Within DFT (r2SCAN), orthorhombic Mg-W-Pt-Sn compound Mg₃₂WPt₁₆Sn₁₅ (Fmm2, orthorhombic) is found to have a mass per unit volume of 7.83 g/cc.
Within DFT (r2SCAN), monoclinic Cu-Ag compound Cu₁₁Ag₉ (Cm, monoclinic) is found to have a magnetic moment per atom of 0.0 μB/atom.
trigonal GdAuTe₂ (gadolinium gold telluride) (P3m1, trigonal) was studied in r2SCAN+rVV10, where its ΔHf equals -0.9 eV per atom.
The (112̄2) face of hexagonal Zr₅Sn₃S (zirconium tin sulfide) (P6₃/mcm, hexagonal) was studied in DFT (r2SCAN), where its surface formation energy equals 1.4 J m⁻².
Within DFT (r2SCAN), Li6Bi2O7 (P21/c) (remark: with spin-orbit coupling) is found to have a decomposition energy ΔEd (compound minus competing phases) of 54 meV per atom.
Within DFT (r2SCAN), orthorhombic Nb-Au compound NbAu₃ (Pmmn, orthorhombic) is found to have a ΔHf of -0.1 eV per atom.
the rhombohedral Sc₂GeS(101̄4) surface (R3̄m, rhombohedral) was studied in DFT (r2SCAN), where its vacuum work function equals 4.0 eV.
Within DFT (r2SCAN), rhombohedral MgSnB₂O₆ (R3̄, rhombohedral) is found to have a mass per unit volume of 4.51 g/cc, a decomposition energy ΔEd (compound minus competing phases) of -22 meV per atom and a crystal binding energy relative to isolated atoms of 5.95 eV per atom.
Within r2SCAN+rVV10, Rh2CuSb (I4/mmm) is found to have a ΔHf of -0.3 eV per atom.
Within r2SCAN+rVV10, the (100) surface of CdIn2Te2Se2 (C2) is found to have a χ (semilocal DFT) of 4.87 eV and a semilocal ionization energy of 6.08 eV.
the orthorhombic Fe-Co compound Fe₃Co₅(221) surface (Cmmm, orthorhombic) was studied in DFT (r2SCAN), where its vacuum work function equals 4.9 eV.
The (001) face of monoclinic Ti₂Mo₂C₃ (titanium molybdenum carbide) (C2/m, monoclinic) was studied in DFT (r2SCAN), where its surface formation energy equals 2.6 J m⁻².
Within DFT (r2SCAN), the cubic W-Ru-Be compound WRu₂Be(210) surface (Fm3̄m, cubic) is found to have a vacuum work function of 4.3 eV.
Within DFT (r2SCAN), monoclinic ZnTiTa₂O₈ (zinc titanium tantalum oxide) (P2, monoclinic) is found to have a mass per unit volume of 7.56 g/cc, a decomposition energy ΔEd (compound minus competing phases) of 14 meV per atom and a crystal binding energy relative to isolated atoms of 6.62 eV per atom.
Within DFT (r2SCAN), the tetragonal La₂GeS(001) surface (I4₁/amd, tetragonal) is found to have a vacuum work function of 3.2 eV.
When RhSn2 (I4/mcm) is measured, the volume is 19.25 Å³/atom (diffraction). orthorhombic Rh-Sn compound RhSn₂ (Cmce, orthorhombic) was studied in r2SCAN+rVV10, where its volume equals 20 Å^3/atom.
cubic Ba₂TlSbO₆ (Fm3̄m, cubic) was studied in DFT (r2SCAN), where its theoretical direct gap Eg^dir equals 0.21 eV and its theoretical band gap with SOC equals 0.23 eV.
orthorhombic barium disilicide was studied in G₀W₀@r2SCAN (with r2SCAN's spin-orbit coupling added), where its theoretical direct bandgap Eg,dir (G0W0 with SOC) equals 1.57 eV and its smallest vertical gap minus band gap by single-shot GW including spin-orbit effects equals 0.13 eV.
orthorhombic Cu₆InGe (copper indium germanide) (Pmm2, orthorhombic) was studied in DFT (PBEsol), where its mass per unit volume equals 9.14 g/cc, its decomposition energy ΔEd (compound minus competing phases) equals 20 meV per atom and its electronic DOS g(EF) equals 0.30 per eV per atom.
trigonal Ba₂₄Zr₅WO₃₆ (barium zirconium tungsten oxide) (P3̄, trigonal) was studied in HSEsol, where its theoretical band-gap energy equals 1.3 eV.
Within DFT (r2SCAN), the (100) face of tetragonal MgZr₃N₄ (magnesium zirconium nitride) (I4/mmm, tetragonal) (remark: on (100), O next to Zr, H to N and Zr) is found to have an Ea(H₂O* dissociation, r2SCAN) of 0.12 eV and an ETS for H₂O dissociation in r2SCAN of -0.528 eV.
S8O (Pca21) was studied in r2SCAN+rVV10, where its modulus of elasticity in shear equals 8 GPa and its Young's modulus E equals 19 GPa.
orthorhombic Y₃InTe₂ (yttrium indium telluride) (Immm, orthorhombic) was studied in r2SCAN+rVV10, where its volume equals 29 Å^3/atom.
The (111) face of tetragonal CePt₂Si₂ (cerium platinum silicide) (P4/nmm, tetragonal) was studied in DFT (r2SCAN), where its surface formation energy equals 1.4 J m⁻².
CsCdBr3 (Pnma) was studied in r2SCAN+rVV10, where its magnetic moment per atom equals 0.0 μB/atom.
Within DFT (r2SCAN), a neutral O vacancy defect in rhombohedral Sc₂Ba₉Si₆O₂₄ (R3̄, rhombohedral) (under oxygen-rich conditions) is found to have an energy of formation of 5.8 eV.
Within r2SCAN+rVV10, hexagonal InTaSe₂ (indium tantalum selenide) (P6̄m2, hexagonal) is found to have a surface energy for the energetically favored orientation and termination of 0.31 J m⁻² and a work function ϕ of the energetically favoured termination of the easiest-to-form crystal face of 5.46 eV.
A neutral O vacancy defect in cubic La₂Pd₂O₇ (lanthanum palladium oxide) (Fd3̄m, cubic) was studied in DFT (r2SCAN), where its net magnetic moment of the vacancy supercell relative to the pristine supercell equals 0.00 μ_B.
Within G₀W₀@r2SCAN, tetragonal Zn₂SnS₄ (zinc tin sulfide) (I4̄2m, tetragonal) is found to have a theoretical QP gap at the G0W0 level of 3.18 eV.
tetragonal Zn₃BeO₄ (zinc beryllium oxide) (I4̄2m, tetragonal) was studied in r2SCAN, averaged at 300 K, over all directions, where its average effective mass of holes equals 1.69 m₀.
Interstitial P in LaNb3O9 (C2/m) was studied in a hydrogen-like model (on r2SCAN's band mass) (remark: a hydrogen-like estimate), where its defect donor level below the conduction band edge equals 0.00 eV.
As measured, ReO3 (Pm-3m) has a volume of 13.02 Å³/atom (diffraction). cubic rhenium trioxide (NM calculation) was studied in DFT (r2SCAN), where its volume equals 13 Å^3/atom.